First-principles data

r²SCAN predicts that Sb₂Te₃ (space group R3̄c) (-1% axial strain in the [11̄00] direction) has a volume of 39.0 Å³/atom. In the lab, unstrained Sb2Te3 (R-3m) shows a volume of 31.24 Å³/atom (diffraction). PET-OMat-S (machine-learned potential) gives Hg₃BeSTe₃ (space group Amm2) a volume of 30.4 Å³/atom. GGA-PBEsol gives WC-type ZrTe (-3% axial strain in the [11̄00] direction) a volume of 23.1 Å³/atom. When unstrained ZrTe (P-6m2) is measured, the volume is 23.68 Å³/atom (diffraction). HISS+SOC gives Zr3Ti3Sn2Pb (space group P-62m) a volume of 20.7 Å³/atom. r²SCAN gives Al₂Mg₃P₄ (space group C2/c) (at 3 GPa) a volume of 18.8 Å³/atom. PET-MAD-S 1.6 (machine-learned potential) gives AgGaTe2 (space group Amm2) a volume of 31.3 Å³/atom. In the lab, AgGaTe2 (I-42d) shows a volume of 29.51 Å³/atom (diffraction). HSE gives Sn₆SiGe₃ (space group Imm2) (at 0.5 GPa) a volume of 29.4 Å³/atom. MEAM (force field) gives AlCo₅ (space group P6̄2m) (at 2 GPa) a volume of 11.5 Å³/atom. PET-OMat-S (machine-learned potential) predicts that AuNiCr₂ (space group P4/mmm) (+2.4% axial strain in the [110] direction) has a volume of 13.0 Å³/atom. MEAM (force field) gives NiAl (space group C2/m) (biaxial ε∥ = +3%, (001) plane) (remark: doubtful: it relaxed to a cell whose proportions differ from the given one's by over 8%) a volume of 13.5 Å³/atom. In experiments on unstrained NiAl (Pm-3m), the volume is 11.96 Å³/atom (diffraction). MACE-MPA-0 (machine-learned potential) predicts that NiPb₃O₄ (space group R3̄c) has a volume of 16.9 Å³/atom. PET-OMat-S (machine-learned potential) predicts that RuGe (space group P6/mmm) has a volume of 16.8 Å³/atom. PET-OMAD-S (machine-learned potential) predicts that TaCu6Al5 (space group Cmmm) (+2.4% biaxial strain in the (001) plane) has a volume of 13.6 Å³/atom. GGA-PBEsol gives Si-III (+3.6% axial strain in the [001] direction) a volume of 18.4 Å³/atom. In experiments on unstrained Si (Ia-3), the volume is 18.26 Å³/atom (diffraction). r²SCAN+rVV10 predicts that Ir₂Ta (space group Fd3̄m) has a volume of 15.7 Å³/atom. GGA-PBEsol predicts that Sn6Si3C (space group I-4m2) (at 2 GPa) has a volume of 25.0 Å³/atom. HSE gives Ga₃Sc₅N₈ (space group Cmm2) a volume of 10.7 Å³/atom. GGA-PBEsol predicts that BiSnCaBaO₆ (space group F4̄3m) (at 12 GPa) has a volume of 13.9 Å³/atom. HSE gives ScTaN2O (space group Fmmm) a volume of 11.6 Å³/atom. GGA-PBEsol predicts that Ir8Ni3 (space group C2/m) (at 7.5 GPa) has a volume of 12.9 Å³/atom. HSE predicts that Zn₂MgTe₃ (space group Imm2) has a volume of 30.5 Å³/atom. PET-MAD-S 1.6 (machine-learned potential) predicts that AlGa₄InP₆ (space group Pmm2) (+3% axial strain in the [001] direction) has a volume of 21.4 Å³/atom. MACE-MPA-0 (machine-learned potential) gives ScIrBa₂O₆ (space group P4/mmm) (P4/mmm ordered phase, 67% dissimilar pairs) a volume of 14.1 Å³/atom. r²SCAN gives CaCoS2O8 (space group C2/m) (-0.5% uniaxial strain along [100]) a volume of 12.2 Å³/atom.